strontium aluminate [Pnma]
functional: hybrid DFT (HSE06)
cell volume per atom: 10.1 Å³/atom
experimental value: SrAl2O4 (P21): volume = 13.71 Å³/atom (diffraction)

SrAlInSnO6 [R3], +2% biaxial strain in the (11-20) plane
functional: DFT (PBEsol)
cell volume per atom: 14.8 Å³/atom

Cd3HgSTe3 [P3m1]
functional: DFT-LDA
cell volume per atom: 30.9 Å³/atom

V2SbS [R3m]
functional: optB86b-vdW
cell volume per atom: 16.3 Å³/atom

Ti3SnO8 [Immm]
functional: rigid-ion Morse (force field)
cell volume per atom: 10.8 Å³/atom

TiNb5N6 [R32]
functional: SevenNet-l3i5 (machine-learned potential)
cell volume per atom: 10.9 Å³/atom

NbFe2In [Fm-3m], -1% biaxial strain in the (110) plane
functional: revTPSS
cell volume per atom: 13.7 Å³/atom

B4AsP3 [Cm]
functional: GFN1-xTB (tight binding)
cell volume per atom: 12.3 Å³/atom

Cs2HgSnSe4 [I-4]
functional: DFT (r2SCAN)
cell volume per atom: 36.6 Å³/atom

Cs3Tl2InO6 [C2/m]
functional: r2SCAN+D3(BJ)-ATM
cell volume per atom: 17.7 Å³/atom

K3RbBeAs2 [R3m]
functional: SevenNet-0 (machine-learned potential)
cell volume per atom: 36.5 Å³/atom

KAuSe [Cmcm]
functional: hybrid DFT (HSE06)
cell volume per atom: 31.6 Å³/atom
experimental value: volume = 29.27 Å³/atom (diffraction)